- MnIrAl₂ (space group P4/mmm): SevenNet-0 (machine-learned potential) formation energy from the elements -0.65 eV/atom
- CoPdGe (space group P4/nmm): MS2 electronic density of states near the Fermi level (within about 0.2 eV) 0.328 states/eV per atom, spin polarization near E_F -48.30 %, largest atomic spin magnetic moment 1.023 Bohr magnetons
- ThCr2Si2-type LaCo₂P₂: DFT (LDA) (remark: doubtful) average volume per atom 15.1 Å^3/atom
- TiSi (space group Fm-3m): DFT-PBE crystal density 3.822 g/cc, mean nearest-neighbour distance 2.546 angstrom, a-axis lattice constant 5.092 angstrom, average of the 6 shortest interatomic distances from the Si site 2.546 angstrom [experiment: TiSi (Pnma): density = 4.21 g/cm³ (X-ray)]
- AgTlI₂ (space group P4/mmm): DFT-PBE average volume per atom 33.3 Å^3/atom [experiment: AgTlI2 (I4/mcm): volume = 33.30 Å³/atom (diffraction)]
- CaMnSb₂ (space group I4/mmm): DFT-PBE (remark: not the ground state) formation energy from the elements -0.40 eV/atom
- Sn₂Ge₂SeTe₃ (space group Cm), uniaxial strain ε = -0.8% along [001]: PET-OMat-S (machine-learned potential) energy difference ΔE with respect to the unstrained lattice 0.172 meV per atom, uniaxial tensile stress (negative in compression) -0.232 GPa
- K₅AuO₂I₂ (space group Pbam), at 2 GPa: DFT-PBEsol average volume per atom 25.2 Å^3/atom [experiment: K5AuO2I2 (Pbam) at ambient pressure: volume = 27.84 Å³/atom (diffraction)]
- HfZrTi2NbN5 (space group Imm2), +2% uniaxial strain along [010]: DFT-r2SCAN a-axis lattice constant 3.110 angstrom, unit cell dimension b 4.510 angstrom, lattice parameter c 15.53 angstrom, crystal density 8.054 g/cc, mean nearest-neighbour distance 2.174 angstrom, smallest first-neighbour distance of hafnium 2.167 angstrom
- bcc columbium, at 5 GPa: DFT-PBE electronic density of states near the Fermi level (within about 0.2 eV) 1.503 states/eV per atom, mean carrier speed at the Fermi energy 5.660 10⁵ m/s
- NiPtAl₃ (space group P3m1): DFT-PBEsol average volume per atom 14.7 Å^3/atom
- AgCuCd (space group Imma), +1.5% uniaxial strain along [001]: DFT-PBEsol average volume per atom 16.5 Å^3/atom
- Ga₂SeS, sheet: PET-MAD-S 1.6+D3(BJ) (machine-learned potential) (remark: without LO-TO splitting) top zone-centre optical mode 346 cm^-1
- Li2MgSn (space group P4/mmm): DFT-r2SCAN average volume per atom 19.1 Å^3/atom
- Fe₂GaO₄ (space group Imma), -1% biaxial strain parallel to (100): DFT-PBEsol (remark: doubtful) electronic density of states near the Fermi level (within about 0.4 eV) 0.537 states/eV per atom, spin polarization near E_F 14.22 %
- TaReMoP₃ (space group Amm2): optB88-vdW electronic density of states near the Fermi level (within about 0.2 eV) 0.441 states/eV per atom
- NaBH₈O₇ (space group P1̄), ε_biax = +2% in the (001) plane, all other strains zero: MACE-MPA-0+D3(BJ) (machine-learned potential) energy difference ΔE with respect to the unstrained lattice 1.420 meV per atom, average in-plane stress (tensile positive) 1.243 GPa
- Ti₂Pd₂GeSi (space group Pmn2₁), in the Ti₂Ni₂GeSi lattice: revTPSS (remark: doubtful: the average over energy may be far from the value at the Fermi level itself, and can even change the other way) electronic density of states near the Fermi level (within about 0.4 eV) 0.370 states/eV per atom
- Nb₂WMoSe₈ (space group Imm2), +2% biaxial strain parallel to (010): r2SCAN+rVV10 (remark: doubtful) electronic density of states near the Fermi level (within about 0.4 eV) 0.381 states/eV per atom
- Rb₂TaNbO₆ (space group Pm): PBE0@PBE calculated min. direct gap 5.001 eV
- SnSiO₄ (space group Cmmm), +1% biaxial strain parallel to (010): MACE-MPA-0 (machine-learned potential) average volume per atom 10.4 Å^3/atom
- CSi3O8 (space group Fmm2): SevenNet-l3i5 (machine-learned potential) (remark: without LO-TO splitting) top zone-centre optical mode 1305 cm^-1
- cotunnite-type magnesium dihydride: DFT-PBE calculated min. direct gap 3.321 eV
- perovskite barium metastannate, ε_biax = +2% in the (111) plane, all other strains zero: PW91 (remark: doubtful: the gap is so narrow that the bands may be crossed or inverted) calculated energy band gap 0.12 eV [experiment: unstrained BaSnO3 (Pm-3m): band gap = 3.15 eV (powder, diffuse reflectance)]